DFT results

crystal; space group; case; functional; remark; atomic volume [A^3/atom]; lab value
L12 Co3Ti; -; [111] axis strained uniaxially by +2.4%; DFT-LDA; doubtful; 11; unstrained Co3Ti (Pm-3m): volume = 11.80 Å³/atom (diffraction)
BaPbAu2As2; P-3m1; -; DFT (PBEsol); -; 25; -
Sc4S3; R-3m; -; r2SCAN+rVV10; -; 19; -
NbW5Ta6; Immm; biaxial ε∥ = -0.5%, (001) plane; HISS; -; 17; -
ordered ReSi0.5Ge0.5; P21; -; SevenNet-0 (machine-learned potential); -; 14; -
CuPTe3; Cmc21; -; MACE-MPA-0 (machine-learned potential); -; 27; -
RbO4Cl; P42/nmc; -; MACE-MPA-0 (machine-learned potential); -; 19; RbO4Cl (Pnma): volume = 16.82 Å³/atom (diffraction)
CrF6; R-3; biaxial ε∥ = -0.75%, (11-20) plane; r2SCAN+rVV10; doubtful: two programs disagree under rev-vdW-DF2; 12; -
AgY5Se8; I-4; -; PET-MAD-S 1.6 (machine-learned potential); -; 24; -
NiCoCaGe2; I-4m2; biaxial ε∥ = -3%, (001) plane; r2SCAN meta-GGA; doubtful; 16; -
AlTaTi2; P4/mmm; -; mBEEF; -; 17; -
SnMgNa2SSe3; Cm; -; MS0; -; 29; -
ordered Hg0.4Mg0.6Se; R3m; -; SevenNet-0 (machine-learned potential); -; 28; -
V2HgZnO7; C2; C2 ordering, 100% unlike pairs; r2SCAN meta-GGA; -; 13; -
RuPd3Co4; Immm; -; DFT (PBEsol); -; 13; -
ScB3N4; Cm; -; r2SCAN meta-GGA; -; 9; -